Simulation summary

When monoclinic Zn2HgS2Se (Cm) is calculated with LDA (remark: without LO-TO splitting), the highest phonon wavenumber at q = 0 (without LO–TO splitting) is 335 cm-1. When trigonal HgCdSTe (P3m1) (+1.5% strain applied along the [11-20] axis) is calculated with GGA-PBEsol (remark: without LO-TO splitting), the highest phonon wavenumber at q = 0 (without LO–TO splitting) is 239 cm-1. When trigonal TlAu3NI (P3m1) is calculated with PET-OMAD-S (machine-learned potential) (remark: without LO-TO splitting), the highest phonon wavenumber at q = 0 (without LO–TO splitting) is 500 cm-1. When orthorhombic CsCuCl2 (Cmcm) is calculated with PET-MAD-S 1.6 (machine-learned potential) (remark: without LO-TO splitting), the highest phonon wavenumber at q = 0 (without LO–TO splitting) is 262 cm-1. When rocksalt germanium carbide (Fm-3m) ((001)-plane biaxial strain: -1.5%) is calculated with GGA-PBEsol (remark: without LO-TO splitting), the highest phonon wavenumber at q = 0 (without LO–TO splitting) is 294 cm-1. We ran WC on L10 TiGa (P4/mmm) (remark: without LO-TO splitting) and found that its highest phonon wavenumber at q = 0 (without LO–TO splitting) is 269 cm-1. When ThTc2Si2 (I4/mmm) (-1.6% biaxial strain in the (001) plane) is calculated with SevenNet-l3i5 (machine-learned potential) (remark: without LO-TO splitting), the highest phonon wavenumber at q = 0 (without LO–TO splitting) is 337 cm-1. We ran GGA-PBE on trigonal GaAlP2 (P3m1) (under 1.5 GPa) (remark: without LO-TO splitting) and found that its highest phonon wavenumber at q = 0 (without LO–TO splitting) is 435 cm-1. When orthorhombic Ge3SiO8 (Cmmm) is calculated with GGA-PBE (remark: without LO-TO splitting), the highest phonon wavenumber at q = 0 (without LO–TO splitting) is 816 cm-1. When orthorhombic ZrGeO4 (zirconium germanate) (Cmmm) is calculated with AM05 (remark: without LO-TO splitting), the highest phonon wavenumber at q = 0 (without LO–TO splitting) is 767 cm-1. In experiments on ZrGeO4 (I41/a), the highest zone-centre phonon is 802 cm⁻¹ (powder, Raman spectroscopy). When cubic GeI4 (germanium(IV) iodide) (P-43m) is calculated with r2SCAN+D3(BJ) (remark: without LO-TO splitting), the highest phonon wavenumber at q = 0 (without LO–TO splitting) is 249 cm-1. We ran r²SCAN on alpha-LiAlO2 (R-3m) (remark: without LO-TO splitting) and found that its highest phonon wavenumber at q = 0 (without LO–TO splitting) is 733 cm-1. When wurtzite InN (P63mc) (-0.75% biaxial strain in the (0001) plane) is calculated with GGA-PBEsol (remark: without LO-TO splitting), the highest phonon wavenumber at q = 0 (without LO–TO splitting) is 568 cm-1. As measured, InN (F-43m) has a highest zone-centre phonon of 457 cm⁻¹ (film, Raman scattering). We ran GGA-PBE on a sheet of Sn2PtS4Se2 (-1.6% biaxial strain in its plane) (remark: without LO-TO splitting) and found that its highest phonon wavenumber at q = 0 (without LO–TO splitting) is 322 cm-1. We ran GGA-PBEsol on tetragonal LaCuOSe (lanthanum copper oxyselenide) (P4/nmm) (biaxially strained by -2.4% in the (001) plane, cell otherwise fixed) (remark: without LO-TO splitting) and found that its highest phonon wavenumber at q = 0 (without LO–TO splitting) is 470 cm-1. We ran MACE-MPA-0 (machine-learned potential) on a sheet of AuAlSe2 (remark: doubtful: it relaxed to a cell whose proportions differ from the given one's by over 8%; without LO-TO splitting) and found that its highest phonon wavenumber at q = 0 (without LO–TO splitting) is 353 cm-1. When tetragonal RbCuTe (P4/nmm) ((001)-plane biaxial strain: +1%) is calculated with GGA-PBEsol (remark: without LO-TO splitting), the highest phonon wavenumber at q = 0 (without LO–TO splitting) is 126 cm-1. When Cu2Al2SSe3 (C2) is calculated with PET-OMat-S (machine-learned potential) (remark: without LO-TO splitting), the highest phonon wavenumber at q = 0 (without LO–TO splitting) is 394 cm-1. When rhombohedral Mg2Be2TeSe3 (R3m) is calculated with PET-OMat-S (machine-learned potential) (remark: without LO-TO splitting), the highest phonon wavenumber at q = 0 (without LO–TO splitting) is 524 cm-1. We ran PET-OMAD-S (machine-learned potential) on beta-tin(IV) nitride (remark: without LO-TO splitting) and found that its highest phonon wavenumber at q = 0 (without LO–TO splitting) is 755 cm-1. When HgGa2S4 (P-42m) is calculated with PET-OMAD-S+D3(BJ) (machine-learned potential) (remark: without LO-TO splitting), the highest phonon wavenumber at q = 0 (without LO–TO splitting) is 340 cm-1. We ran PET-OMat-S (machine-learned potential) on tetragonal Ba2FeNbO6 (BFN) (P4/mmm) (remark: not the ground state; without LO-TO splitting) and found that its highest phonon wavenumber at q = 0 (without LO–TO splitting) is 659 cm-1. When tetragonal Hf2Ag (I4/mmm) ((001)-plane biaxial strain: -1.5%) is calculated with CHGNet 0.3.0 (machine-learned potential) (remark: doubtful: it relaxed to a cell whose proportions differ from the given one's by over 8%; without LO-TO splitting), the highest phonon wavenumber at q = 0 (without LO–TO splitting) is 120 cm-1. We ran rigid-ion Morse (force field) on tetragonal Mg2Zn3O5 (I-4m2) (remark: without LO-TO splitting) and found that its highest phonon wavenumber at q = 0 (without LO–TO splitting) is 682 cm-1.